First-principles data

Task: estimate the DFT (r2SCAN) result for TiFe6Ge6 (Immm) (using the MnFe6Ge6 cell parameters).
Answer: calculated band gap Eg 0.00 eV

Task: estimate the GLLB-SC result for PbCdSe2 (I-42d).
Answer: calculated band gap Eg 2.56 eV

Task: estimate the DFT (LDA) result for InGeTe3 (P-31m) (ε_biax = +1% in the (0001) plane, all other strains zero).
Answer: calculated band gap Eg 0.17 eV

When Bi2Te3 (tetradymite-type, R-3m) is measured, the band gap is 0.13 eV (300 K).
Task: estimate the HSE06+D3(BJ) result for bismuth telluride (Bi2Te3) (Fmm2).
Answer: calculated band gap Eg 0.79 eV

Task: estimate the hybrid DFT (HSE06) result for Ti2Pt2Se7Te (P3m1) (on the lattice of Zr2Pt2Se7Te).
Answer: calculated band gap Eg 0.00 eV

Task: estimate the B3PW91 result for BeCd4S5 (I-4) (+2.25% biaxial strain in the (001) plane).
Answer: calculated band gap Eg 2.77 eV

Q: What does SCAN+rVV10 give for Hg2TlAlCl4 (Cm)?
A: The calculated band gap Eg is 2.01 eV.

Task: estimate the PBEsol+DMFT result for HfZr3Co4Pd4In4 (P-43m) (using the HfZr3Co4Ni4In4 cell parameters).
Answer: calculated band gap Eg 0.00 eV

As measured, AlTi (phase not stated) has a band gap of 0 eV (metallic, no gap).
Q: What does DFT-PBEsol give for AlTi (C2/m)?
A: The calculated band gap Eg is 0.00 eV.

Task: estimate the hybrid DFT (HSE06) result for Zr5Ni2Pt (P-4m2).
Answer: calculated band gap Eg 0.00 eV

Q: What does revM06 give for C4H20B4Cl2N2O6 (P-1) (pressure: 2 GPa)?
A: The calculated band gap Eg is 7.27 eV.

Q: What does hybrid DFT (HSE06) give for SnGe5S6 (P2/m)?
A: The calculated band gap Eg is 0.00 eV.

Q: What does HISS give for Nb6Fe7 (R-3m) (pressure: 4 GPa)?
A: The calculated band gap Eg is 0.00 eV.

Q: What does DFT (r2SCAN) give for PtAgF6 (R-3) (pressure: 12 GPa)?
A: The calculated band gap Eg is 0.00 eV.

Task: estimate the hybrid DFT (HSE06) result for Li2SnF6 (P321).
Answer: calculated band gap Eg 7.94 eV

Q: What does HSEsol give for Ni2AuCuIn8 (P422) (+0.75% shear strain between [001] and [110])?
A: The calculated band gap Eg is 0.00 eV.

Task: estimate the hybrid DFT (HSE06) result for FeCd2SeTe2 (C2/m).
Answer: calculated band gap Eg 0.00 eV

Q: What does PBE0 give for NaCu2VSe4 (P-42m)?
A: The calculated band gap Eg is 2.43 eV.

Task: estimate the hybrid DFT (HSE06) result for CrAl4 (I4/m).
Answer: calculated band gap Eg 0.00 eV

Experimentally, unstrained YN (Fm-3m) has a band gap of 1.5 eV.
Task: estimate the hybrid DFT (HSE06) result for rock-salt YN (Fm-3m) (-1% biaxial strain in the (111) plane).
Answer: calculated band gap Eg 1.03 eV

In the lab, NbSe2 (P63/mmc) shows a band gap of 0 eV (a metal, no gap).
Task: estimate the rev-vdW-DF2 result for 2H-NbSe2 (P63/mmc).
Answer: calculated band gap Eg 0.00 eV

Q: What does PBE0 give for YLuTa2O8 (I-4)?
A: The calculated band gap Eg is 6.81 eV.

Task: estimate the hybrid DFT (HSE06) result for WNi3 (P6_3/mmc).
Answer: calculated band gap Eg 0.00 eV

Task: estimate the GLLB-SC result for K4HgP2 (R-3m).
Answer: calculated band gap Eg 3.05 eV

Task: estimate the HSE12s result for Sc4Ag2InAl (R-3m).
Answer: calculated band gap Eg 0.00 eV

Task: estimate the hybrid DFT (HSE06) result for CaPtPdGe2 (I-4m2) (using the CaCoPdGe2 cell parameters).
Answer: calculated band gap Eg 0.00 eV

Experimentally, unstrained Sb2S3 (orthorhombic stibnite, Pnma) has a band gap of 1.7 eV (single crystal, optical absorption).
Q: What does r2SCAN+rVV10 give for orthorhombic antimony trisulfide (+0.75% biaxial strain parallel to (100))?
A: The calculated band gap Eg is 1.44 eV.

Task: estimate the hybrid DFT (HSE06) result for KNaPuCl6 (Cm) (+1% biaxial strain parallel to (001)).
Answer: calculated band gap Eg 3.22 eV

Task: estimate the WC result for iridium diboride (IrB2) (Pmmn) (pressure: 5 GPa).
Answer: calculated band gap Eg 0.00 eV

Task: estimate the hybrid DFT (HSE06) result for Ta6W5Nb (Immm) (-0.5% biaxial strain parallel to (001)).
Answer: calculated band gap Eg 0.00 eV

Q: What does TASK give for SrIr2Si2 (I4/mmm) (+3% uniaxial strain along [100], other dimensions held)?
A: The calculated band gap Eg is 0.00 eV.

Task: estimate the DFT-PBEsol result for PtFe15 (Pm-3m) (-1% [001] uniaxial strain).
Answer: calculated band gap Eg 0.00 eV